Q: What does HSE06 hybrid DFT give for CaHF (P4/nmm)?
A: The calculated least direct gap is 3.81 eV.

Q: What does HSE06 hybrid DFT give for Na4Ga3Ge3O12Cl (P-43n)?
A: The calculated least direct gap is 5.46 eV.

Task: estimate the HSE06 hybrid DFT result for TiCdRb2Se4 (Fddd).
Answer: calculated least direct gap 3.05 eV

Task: estimate the r2SCAN meta-GGA result for BaCO3 (P6_322).
Answer: calculated least direct gap 4.81 eV

Task: estimate the r2SCAN meta-GGA result for NbTiO3N (Imm2).
Answer: calculated least direct gap 1.86 eV

Task: estimate the r2SCAN+rVV10 result for Cd4AsSe2Cl (Pm).
Answer: calculated least direct gap 0.33 eV

Q: What does HSE06 hybrid DFT give for LiLaW2O8 (P1)?
A: The calculated least direct gap is 5.73 eV.

Q: What does HSE06 hybrid DFT give for HgBr2 (R-3m)?
A: The calculated least direct gap is 3.57 eV.
When HgBr2 (Cmc21) is measured, the band gap is 3.3 eV.

Q: What does HSE06 hybrid DFT give for WLi3O3N (Pc)?
A: The calculated least direct gap is 4.21 eV and the calculated band gap with spin-orbit coupling is 4.02 eV.

Q: What does HSE06 hybrid DFT give for Be2NaKF6 (P1)?
A: The calculated least direct gap is 9.14 eV.

Task: estimate the HSE06 hybrid DFT result for CaCs2H4 (I4/mmm).
Answer: calculated least direct gap 4.08 eV

Task: estimate the HSE06 hybrid DFT result for K2AgAuH6 (I4/mmm).
Answer: calculated least direct gap 2.65 eV, density 4.27 g/cm³ and energy above competing phases 30 meV/atom